DFT results

DFT-PBEsol run on Ni₄TiAl₃ (Im-3m), fixed Ni₄Al₃Sn cell finished: magnetic moment = 0.00 μB per atom
PBE+U run on Bi6Fe2Ti3O18 (Cm) finished: magnetic moment = 0.00 μB per atom
AM05 run on WCo₂Si (Fm-3m) finished: magnetic moment = 0.18 μB per atom
DFT (r2SCAN) run on Zr₂VN (P6₃/mmc) finished: magnetic moment = 0.46 μB per atom
DFT-PBE run on Zr₂Fe₃Ni (P6₃/mmc) finished: magnetic moment = 0.02 μB per atom
DFT-PBEsol run on CdMnSe₂ (Cm) finished: magnetic moment = 0.00 μB per atom
PBE+U run on GdRhZn (Pnma) finished: magnetic moment = 2.38 μB per atom
DFT (r2SCAN) run on IrNi2Cu2 (I4/mmm) finished: magnetic moment = 0.32 μB per atom
WC run on Fe₂PtNi (Cmmm) finished: magnetic moment = 1.61 μB per atom
DFT-PBE run on NiFe (I4₁/amd) finished: magnetic moment = 1.66 μB per atom; vs measured: Fe0.5Ni0.5 (alloy, Fm-3m): saturation moment per atom = 1.65 μB (magnetisation)
DFT (r2SCAN) run on WMn3Co4P4 (Pm) finished: magnetic moment = 0.91 μB per atom
PBE+U run on In₂SnV₃O₈ (Cc) finished: magnetic moment = 0.00 μB per atom
DFT-PBEsol run on VReS₂Se₂ (P-6m2) finished: magnetic moment = 0.14 μB per atom
DFT (r2SCAN) run on FePd₃ (Pm-3m), fixed FeCo₃ cell finished: magnetic moment = 1.06 μB per atom; vs measured: unstrained FePd3 (Cu3Au type (L1_2), Pm-3m): saturation moment per atom = 0.975 μB
DFT (LDA) run on NiAs-type ferrous oxide, +4.5% [11-20] uniaxial strain finished: magnetic moment = 0.00 μB per atom
hybrid DFT (HSE06) run on Cs₄Fe₂S₅ (Cm) (remark: not the ground state) finished: magnetic moment = 0.73 μB per atom
DFT-PBE run on MnCu₄In (P6₃mc) finished: magnetic moment = 0.73 μB per atom
DFT (r2SCAN) run on K₃Mn₆O₁₃ (C2/m) finished: magnetic moment = 0.86 μB per atom
PBE+U run on CaFe₄O₇ (C2/c) finished: magnetic moment = 0.00 μB per atom
PBE+U run on SrLaFe₄O₇ (C2) finished: magnetic moment = 0.00 μB per atom
DFT (r2SCAN) run on Fe₃Co₂Ni (P4/mmm), +3% [001] uniaxial strain finished: magnetic moment = 2.19 μB per atom
DFT-PBEsol run on MoNiSi (F-43m) finished: magnetic moment = 0.45 μB per atom
DFT (LDA) run on CrTiN₂ (P4/mmm) finished: magnetic moment = 0.59 μB per atom
DFT (r2SCAN) run on LiMnNiF6 (C2/c) finished: magnetic moment = 0.67 μB per atom
DFT (LDA) run on AgCuO4 (Imma) finished: magnetic moment = 0.00 μB per atom
AM05 run on TaVSe₅ (I4mm) finished: magnetic moment = 0.11 μB per atom
DFT-PBEsol run on CuCo (P-6m2) finished: magnetic moment = 0.79 μB per atom
DFT-PBEsol run on VSe (Cmcm), +1.5% shear strain between [010] and [001] finished: magnetic moment = 0.00 μB per atom
DFT-PBE run on iron palladium (FePd) (R-3m), spins antiparallel between neighbouring (0001) planes finished: magnetic moment = 0.00 μB per atom; vs measured: FePd (disordered fcc, Fm-3m): saturation moment per atom = 1.5 μB (298 K, atomically disordered)
revPBE run on CoInNi (P3m1) finished: magnetic moment = 0.00 μB per atom
r²SCAN+rVV10 run on MnZrO₃ (R-3) finished: magnetic moment = 0.00 μB per atom
DFT-PBE run on Ca₃FeN₃ (P6₃/m) finished: magnetic moment = 0.00 μB per atom